Calculated properties

Mn3Ni2Si in Fd-3m, +1.5% biaxial strain in the (001) plane by r²SCAN+rVV10 => magnetic moment per atom 1.95 μB/atom
VPtTe4 in P2/m, under uniaxial strain of +1.5% in the [001] direction by DFT-PBE => magnetic moment per atom 0.27 μB/atom
Fe3Pd5 in Pmm2 by PBE+D2 => magnetic moment per atom 1.32 μB/atom
Bi2RuFeO6 in R3, -1% (0001) biaxial strain by DFT-PBEsol => magnetic moment per atom 0.39 μB/atom
CrVCN in Cm by DFT-PBE (remark: not the ground state) => magnetic moment per atom 0.00 μB/atom
monoclinic CuF2 in P21/c, -4.5% uniaxial strain along [001] by PBE+D3 (remark: not the ground state) => magnetic moment per atom 0.33 μB/atom
Sr4Cr2InO9 in Fmm2 by DFT-r2SCAN => magnetic moment per atom 0.31 μB/atom
MnBi in P6_3/mmc, -0.75% (11-20) biaxial strain by DFT-PBE => magnetic moment per atom 1.80 μB/atom; vs experiment: MnBi (P63/mmc): net moment = 2.05 μB/atom (at 5 K, by magnetometry, on a single crystal)
R-phase BiFeO3, pressurized to 7.5 GPa by mBJ => magnetic moment per atom 0.00 μB/atom; vs experiment: BiFeO3 (perovskite): saturation moment per atom = 0.01 μB (in a saturating field, 5 K, weak ferromagnetism of canted antiferromagnet, epitaxial film, SQUID magnetometry)
W3Mo3Co7 in R3m, +3% uniaxial strain along [0001], other dimensions held by DFT-PBE => magnetic moment per atom 0.14 μB/atom
Fe2PtNi in Cmmm, +3% (010) biaxial strain by DFT-PBEsol => magnetic moment per atom 1.64 μB/atom
PdNi3 in Cmmm by DFT-PBEsol => magnetic moment per atom 0.58 μB/atom; vs experiment: Ni0.75Pd0.25 (alloy, Fm-3m): saturation moment per atom = 0.59 μB
Heusler Ru2FeSi by DFT-r2SCAN => magnetic moment per atom 1.02 μB/atom
FeNi2Ge in P4/mmm, +2% biaxial strain in (001), no Poisson relaxation by DFT (LDA) (remark: not the ground state) => magnetic moment per atom 0.59 μB/atom
Ca2MnB6O12 in R-3 by PBE+U => magnetic moment per atom 0.24 μB/atom
CsK2NiF5 in P4/mbm by DFT-r2SCAN => magnetic moment per atom 0.22 μB/atom
Sr2RuSnO6 in P4/mmm by DFT-PBEsol => magnetic moment per atom 0.17 μB/atom
MnS in Fm-3m by DFT-r2SCAN (remark: not the ground state) => magnetic moment per atom 2.49 μB/atom
Sr2TiMnO6 in P4/mmm, +1.6% (001) biaxial strain by DFT-PBE (remark: not the ground state) => magnetic moment per atom 0.30 μB/atom
VFe2Hf in Fm-3m by DFT-PBE => magnetic moment per atom 0.24 μB/atom
CoHfF6 in Fm-3m by r²SCAN+rVV10 => magnetic moment per atom 0.38 μB/atom
L11 CoPt by DFT-PBEsol => magnetic moment per atom 1.06 μB/atom; vs experiment: CoPt (L1_0, P4/mmm): saturation moment per atom = 0.95 μB (sample only partially ordered, neutron diffraction)
Sr2FeO3F in P4/nmm, -0.5% (001) biaxial strain by DFT-PBE => magnetic moment per atom 0.62 μB/atom
Pb2FeNbO6 in Fm-3m by PBE+U => magnetic moment per atom 0.00 μB/atom
MoCu2Al in F-43m, in the unit cell of NiCu2Al by LAK (remark: doubtful) => magnetic moment per atom 0.53 μB/atom
TiWCo4 in F-43m, ε = -3% along [110], all other strain components zero by DFT-PBE => magnetic moment per atom 0.23 μB/atom
MoPtSe4 in P2/m by rVV10 (remark: not the ground state) => magnetic moment per atom 0.07 μB/atom
Ca3MnO4 in C2/m, +1% (010) biaxial strain by DFT-r2SCAN => magnetic moment per atom 0.62 μB/atom
Nb3CrP3 in Cmcm by DFT-PBE => magnetic moment per atom 0.35 μB/atom
GaVTe4 in P-6m2 by DFT (LDA) => magnetic moment per atom 0.08 μB/atom
Ag2CoSn in Pm, spins alternating (010) planes by WC => magnetic moment per atom 0.00 μB/atom
α-NaMnO2 in C2/m by DFT-PBE (remark: not the ground state) => magnetic moment per atom 1.00 μB/atom